| Compound | Space group | System | measured | Method | Remark | Result |
|---|---|---|---|---|---|---|
| InRhPdZn | No. 216 | lattice parameters set to CdRhPdZn values | - | WC | - | density of states N(E) averaged over approximately E_F ± 0.2 eV 0.483 states/eV per atom; average band velocity magnitude at E_F 5.409 10⁵ m/s |
| PtCu2Sn2 | No. 187 | - | - | PET-MAD-S 1.6 (machine-learned potential) | - | bulk modulus 116 GPa |
| Ni8Sn | No. 139 | (001)-plane biaxial strain: +3% | - | PBEsol+DMFT | - | max. long-lived d moment (PM state) 0.264 Bohr magnetons; largest instantaneous d-electron local moment 1.031 Bohr magnetons; quasi-particle mass in units of the bare band mass 2.076 |
| Sr2Ir | No. 225 | - | - | PBEsol | without LO-TO splitting | ω_max(Γ) 135 cm⁻¹ |
| tetragonal BaTiO3 | P4mm | - | volume 12.86 Å³/atom (diffraction) | PET-OMat-S (machine-learned potential) | - | volume per atom 13.5 Å^3/atom |
| Ti4AuAg | Cmmm | - | - | PBEsol | - | bulk modulus 138 GPa |
| VIr7 | Fm-3m | - | - | BEEF-vdW | - | volume per atom 14.4 Å^3/atom |
| stannite-type CZGS | - | (001)-plane biaxial strain: -0.5% | - | PBEsol | - | E(ε) − E(0) 0.285 meV/atom; mean in-plane normal stress in the tension-positive convention -0.504 GPa |
| VTi2W3 | P4/mmm | - | - | MACE-MPA-0 (machine-learned potential) | - | C44 37.68 GPa; ν_H 0.387; aggregate compressional wave velocity V_P 4.378 km s⁻¹; polycrystalline shear wave velocity 1.880 km s⁻¹; θ_D^el 253.5 K |
| SnGe2SiO8 | No. 10 | - | - | r²SCAN | - | hole eff. mass (directional harmonic avg.) 1.413 m_0 |
| A-gadolinium(III) oxide | - | -3.6% (10-10) biaxial strain, out-of-plane dimension fixed | - | PBEsol+SOC | - | net magnetization 2.78 μB per atom |
| AgCNS | No. 58 | (001)-plane biaxial strain: +0.75% | unstrained AgCNS (Pnnm): volume 20.16 Å³/atom (diffraction) | MACE-MPA-0 (machine-learned potential) | - | volume per atom 21.9 Å^3/atom |
| Ti2RhPtAl2 | No. 187 | - | - | PBEsol | - | volume per atom 14.7 Å^3/atom |
| Ti2MoPd | No. 123 | - | - | PBEsol | - | formation energy -0.44 eV per atom |
| LuNi4Au | No. 216 | - | - | LDA | - | volume per atom 12.8 Å^3/atom |
| Mg2CoPtCu4 | No. 139 | - | - | PBEsol | not the ground state | computed energy gap 0.00 eV |
| Cs3CuF6 | No. 2 | pressurized to 4 GPa | - | HSE06 | - | lowest zone-center optical phonon frequency (negative if imaginary) 40.01 cm⁻¹ |
| CaMgSeS | No. 38 | - | - | PBEsol | - | mean clamped-ion dielectric constant 5.351; isotropically averaged refractive index n(λ → ∞) 2.313 |
| HfSi3CGe3 | No. 160 | - | - | r²SCAN | - | volume per atom 19.7 Å^3/atom |
| SrCdIn2Ge | No. 107 | - | - | SevenNet-l3i5 (machine-learned potential) | doubtful: it relaxed to a cell whose proportions differ from the given one's by over 8% | bulk modulus 34 GPa |
| Zr2Nb | No. 139 | - | - | r²SCAN | - | basal-plane resistivity scaling figure of merit (ρ_0λ) 5.446 10⁻¹⁶ Ω m²; ρλ product along [001] 11.36 10⁻¹⁶ Ω m² |
| Li3Cl2At | No. 44 | - | - | PET-MAD-S 1.6 (machine-learned potential) | - | volume per atom 24.8 Å^3/atom |
| MoFe3Si2 | No. 123 | +1.6% strain along [001], no Poisson relaxation | - | HISS | without LO-TO splitting | ω_max(Γ) 480 cm⁻¹ |
| Ta2P2TeSe | No. 5 | - | - | vdW-DF-C09 | - | density of states N(E) averaged over approximately E_F ± 0.4 eV 0.426 states/eV per atom |
| NaGeH | No. 11 | - | - | PBEsol | without LO-TO splitting | ω_max(Γ) 1622 cm⁻¹ |
| Au2CoSnS4 | No. 121 | - | - | r²SCAN | - | formation energy -0.11 eV per atom |
| GaAg3 | No. 221 | - | - | r²SCAN | - | formation energy 0.02 eV per atom |
| LaBiGa2O6 | Imm2 | - | - | r²SCAN | without LO-TO splitting | ω_max(Γ) 702 cm⁻¹ |
| ScHf2Zr2 | No. 12 | - | - | r²SCAN | - | formation energy 0.07 eV per atom |
| RuPtCuAl | F-43m | - | - | N12 | - | C44 112.6 GPa; ν_H 0.324; aggregate compressional wave velocity V_P 5.131 km s⁻¹; polycrystalline shear wave velocity 2.617 km s⁻¹; θ_D^el 368.9 K |
| ordered Cd0.75Hg0.25S | No. 160 | - | - | HSE06 | - | lowest zone-center optical phonon frequency (negative if imaginary) 27.27 cm⁻¹ |
| Rb2Cu2HfS4 | No. 21 | - | - | HLE17 | - | CBM effective mass 1.74 m_0 |